Calculated properties

1. Cl3 Rb1 Sn1 (#11): PBEsol calculated Eg^dir 2.845 eV
2. MgGaAs (C2), (001) surface, 22.5 Å film: HISS+SOC (remark: doubtful: the cells may differ in a second way, such as a distortion that only some of them made, so their differences needn't come from the stated change) calculated Eg^dir 1.028 eV
3. Ge1 Si1 (#8): rev-vdW-DF2 calculated Eg^dir 1.002 eV
4. Ag3 Cs1 Se2 (100) (#12), 7.6 Å film: GW (G₀W₀@r2SCAN) calculated Eg^dir 1.840 eV
5. Ba1 Ge1 P2 (110) (#122), 15.2 Å film: HSE06 calculated Eg^dir 1.965 eV
6. Cd2 S1 Te4 Zn3 (11-20) (#160), 8.6 Å film: HISS calculated Eg^dir 2.761 eV
7. Ba1 La2 O6 Sn1 (001) (#14), 17.4 Å film: HISS calculated Eg^dir 4.413 eV
8. Li2 O3 Si1 (#36): HSE06@PBE calculated Eg^dir 7.521 eV
9. Bi3 Sb1 Se6 (010) (#11), 8.2 Å film: HSE06 calculated Eg^dir 1.980 eV
10. Mo1 S2 Se2 W1 (#10), freestanding sheet, 3 layers: rVV10 calculated Eg^dir 1.350 eV [experimental value: Mo1 S2 Se2 W1 (alloy, P63/mmc): optical gap = 1.74 eV (nanostructure, UV-Vis absorbance)]
11. Pt1 S2 (#166), freestanding sheet, 2 layers: LDA (VWN) calculated Eg^dir 1.467 eV
12. Bi3 Ga1 O6 (001) (#14), 8.1 Å film: HSE06 calculated Eg^dir 3.609 eV